Calculated properties

| crystal | space group | case | method | volume [Å³/atom] | measured |
|---|---|---|---|---|---|
| ZnO | - | - | DFT-PBEsol | 12 | volume = 11.90 Å³/atom (293 K, diffraction) |
| GaB₃Sb₂As₂ | Cm, monoclinic | - | DFT (r2SCAN) | 18 | - |
| AgGeSb | F4̄3m, cubic | - | DFT (r2SCAN) | 24 | - |
| BaSrRh4Ge2As2 | Amm2 | - | PET-OMAD-S (machine-learned potential) | 20 | - |
| H-phase Ti₂AlN | - | -1% (0001) biaxial strain | DFT (r2SCAN) | 13 | - |
| Ca₂RuZn₃ | R3̄m, rhombohedral | - | DFT (r2SCAN) | 19 | - |
| RbClF₂ | R3̄m, rhombohedral | - | DFT (r2SCAN) | 26 | - |
| In₂Al₅P₃As₄ | R3m, rhombohedral | - | r2SCAN50 | 23 | - |
| ZrSi₅C₄Ge₂ | P3m1, trigonal | - | PET-MAD-S 1.6 (machine-learned potential) | 14 | - |
| CaCu₄Sb₂ | R3̄m, rhombohedral | - | DFT-PBEsol | 18 | - |
| CsKCd₂SPo₂ | Cm, monoclinic | +3.6% (001) biaxial strain | r2SCANh | 39 | - |
| Sc₂Mg | Cmcm, orthorhombic | - | vdW-DF-cx | 23 | - |
| ScMnCuPt | F-43m | - | DFT (LDA) | 15 | - |
| SrAgCu₂ | R3̄m, rhombohedral | - | mBEEF | 22 | - |
| 3R-WSe2 | R3m | - | DFT (LDA) | 20 | WSe2 (P63/mmc): volume = 20.26 Å³/atom (diffraction) |
| Cs₄TlI₄Cl | I4, tetragonal | - | PET-OMAD-S (machine-learned potential) | 50 | - |
| AlAs | - | +1.5% (110) biaxial strain | DFT (LDA) | 23 | unstrained AlAs (F-43m): volume = 22.67 Å³/atom (diffraction) |
| GeSi₂ | Imma, orthorhombic | -0.5% strain applied along the [010] axis | PET-OMat-S (machine-learned potential) | 21 | - |
| YAgCuSi₂ | I4̄m2, tetragonal | - | MS2 | 17 | - |
| Ti₈Mo₂NiPt | I4/mmm, tetragonal | +1.5% (100) biaxial strain | EAM (force field) | 17 | - |
| MoAg2Cu | I4/mmm | - | DFT (r2SCAN) | 15 | - |
| Sr₂MgMoO₆ | I4/m, tetragonal | - | DFT (r2SCAN) | 12 | Sr2MgMoO6 (P-1): volume = 12.27 Å³/atom (diffraction) |
| Sc₂PdAg | Immm, orthorhombic | - | hybrid DFT (HSE06) | 19 | - |
| Hg₂ZnSSe₂ | Cm, monoclinic | - | DFT (LDA) | 25 | - |